* Bi2NiO6 in No. 149: r2SCAN+U static dielectric constant 32.3
* Li2CdSnS4 in No. 31: r2SCAN+rVV10 static dielectric constant 7.4
* Y2Ti2O7 in P21/c: DFT (r2SCAN) static dielectric constant 12.9
* GeSiSe3 in No. 12: r2SCAN+D4 static dielectric constant 10.0
* tetradymite (Bi2Te2S) in No. 166: r2SCAN+rVV10 static dielectric constant 59.8
* GeSi7 in No. 215: r2SCANh static dielectric constant 11.4
* ScP3O9 in Cc: DFT (r2SCAN) static dielectric constant 6.3
* In2SiO5 in Pnnm: hybrid DFT (HSE06) static dielectric constant 7.4
* CaLaCrTiO6 in No. 7: r2SCAN+U, with HSE06's ε∞ static dielectric constant 27.9
* Mg3ZnO4 in No. 8: DFT (r2SCAN) static dielectric constant 6.4
* magnesium germanium arsenide (MgGeAs2) in No. 122: HSEsol static dielectric constant 11.5
* Zn2Sn2AsP3 in No. 5: r2SCANh static dielectric constant 12.4
* Ruddlesden–Popper Sr3Ti2O7 in No. 139: PBE0 static dielectric constant 172.5; vs measured: static permittivity = 57.9 (ceramic, at 2.5 GHz)
* Bi2TiO5 in No. 36: hybrid DFT (HSE06) static dielectric constant 32.9
* zeta-niobium pentoxide: r2SCANh static dielectric constant 34.2; vs measured: Nb2O5 (amorphous): static permittivity = 41.4 (ac value)
* CdAl4O7 in No. 15: DFT (r2SCAN) static dielectric constant 9.5
* Cu2Ti3O8 in No. 12: r2SCAN+U, with HSE06's ε∞ static dielectric constant 32.0
* Pb2ZrTiO6 in P4mm: r2SCANh static dielectric constant 112.6; vs measured: PbZr0.5Ti0.5O3 (tetragonal perovskite, mainly c-axis oriented, slight rhombohedral content, P4mm): static permittivity = 250 (film, along c, 300 K, LCR meter)
* brannerite-type thorium titanate: hybrid DFT (HSE06) static dielectric constant 29.9
* Sc3Al5O12 in No. 230: r2SCANh static dielectric constant 16.1
* Sb2TeS2 in No. 160: r2SCAN+rVV10 static dielectric constant 217.5
* Ba8In8O19 in Cm: hybrid DFT (HSE06) static dielectric constant 16.4
* alpha-Sr2V2O7 in P-1: DFT (r2SCAN) static dielectric constant 10.5
* Ba6ThO8 in Fm-3m: DFT (r2SCAN) static dielectric constant 25.8